* CoPd2Ni in No. 25: DFT (LDA) net magnetic moment μ 0.8 μ_B/atom
* B2NAs in No. 164: rev-vdW-DF2 DOS within ~0.2 eV of EF 0.261 states/eV per atom, average Fermi velocity 8.750 10⁵ m/s
* Li2Ga2Se3Te in P3m1: DFT (LDA) (remark: doubtful) DOS within ~0.2 eV of EF 0.226 states/eV per atom
* RuSi2 in No. 225, on the lattice of CoSi2: SCAN DOS within ~0.2 eV of EF 0.550 states/eV per atom, average Fermi velocity 6.932 10⁵ m/s
* Zn3SeTe2 in P63mc: DFT-PBE bulk modulus K 47 GPa
* AlB3N4 in Imm2, at 4.5 GPa: rev-vdW-DF2 (remark: doubtful) harmonic mean of the directional hole effective masses 1.098 m₀
* Ga2B2N3P in P3m1: PET-OMat-S (machine-learned potential) (remark: without LO-TO splitting) highest-frequency Γ mode without LO–TO splitting 1079 1/cm
* Cd2BiTaO6 in R-3, -3% biaxial strain in the (0001) plane: MACE-MPA-0 (machine-learned potential) atomic volume 14 Å³ per atom
* L12 NbRu3: DFT-PBE DOS within ~0.2 eV of EF 1.145 states/eV per atom, average Fermi velocity 4.772 10⁵ m/s, G_VRH 130.6 GPa, Young's modulus E in the Hill approximation 338.3 GPa, second-order elastic constant C11 388.7 GPa, second-order elastic constant C12 218.4 GPa
* Ti2Te3 in No. 163, +1.6% uniaxial strain along [0001], other dimensions held: PET-OMat-S (machine-learned potential) energy difference ΔE with respect to the unstrained lattice 1.320 meV per atom, uniaxial normal stress (compression negative) 1.081 GPa
* SrZrN2 in R-3m: rev-vdW-DF2 bulk modulus K 154 GPa
* cotunnite-type BaF2: DFT-PBEsol atomic volume 17 Å³ per atom; vs measured: BaF2 (Fm-3m): volume 19.86 Å³/atom (diffraction)
* BaMnO3 in No. 160, +4.5% biaxial strain in the (0001) plane: DFT-PBEsol atomic volume 13 Å³ per atom; vs measured: unstrained BaMnO3 (P63/mmc): volume 13.03 Å³/atom (diffraction)
* Ge3Sn2SiN8 in Pm, +2% uniaxial strain along [100]: PET-OMat-S (machine-learned potential) atomic volume 14 Å³ per atom
* rock-salt ZrN, +1.5% uniaxial strain along [001], other dimensions held: DFT-PBEsol DOS within ~0.2 eV of EF 0.333 states/eV per atom, average Fermi velocity 10.14 10⁵ m/s, energy difference ΔE with respect to the unstrained lattice 4.257 meV per atom, uniaxial normal stress (compression negative) 7.924 GPa
* AlNbAs2Br2, 2D slab, -1.6% biaxial strain in its plane: DFT-PBEsol (remark: doubtful) ionization potential (IP) 5.2 eV
* hcp Ru, +2.25% biaxial strain in the (10-10) plane: PET-OMAD-S (machine-learned potential) atomic volume 14 Å³ per atom; vs measured: unstrained Ru (P63/mmc): volume 13.57 Å³/atom (diffraction)
* V2MoS6 in P42/mnm, at 5 GPa: DFT-PBEsol atomic volume 17 Å³ per atom
* KNaCl2 in No. 164, +0.75% biaxial strain in the (0001) plane: DFT-PBE harmonic mean of the directional hole effective masses 1.553 m₀, energy difference ΔE with respect to the unstrained lattice 0.196 meV per atom, average in-plane stress (σxx + σyy)/2 (tensile > 0) 0.298 GPa
* MgZn5O6 in No. 8, +1.6% biaxial strain in the (001) plane, other dimensions held: DFT-PBE harmonic mean of the directional hole effective masses 0.562 m₀, energy difference ΔE with respect to the unstrained lattice 5.079 meV per atom, average in-plane stress (σxx + σyy)/2 (tensile > 0) 4.208 GPa
* WMoSTe3 in No. 44, -2% biaxial strain in the (010) plane: DFT (LDA) atomic volume 22 Å³ per atom
* CdSnO2 in No. 99, at 2 GPa: PET-OMat-S+D3(BJ) (machine-learned potential) atomic volume 16 Å³ per atom
* Fe3Co2Cu7 in No. 115, at 16 GPa: DFT-PBEsol ΔV/V0 -7.059 %
* Sr3HfTiO7 in No. 107, +2% biaxial strain in the (110) plane, other dimensions held: DFT-r2SCAN electron effective mass m* 0.74 m₀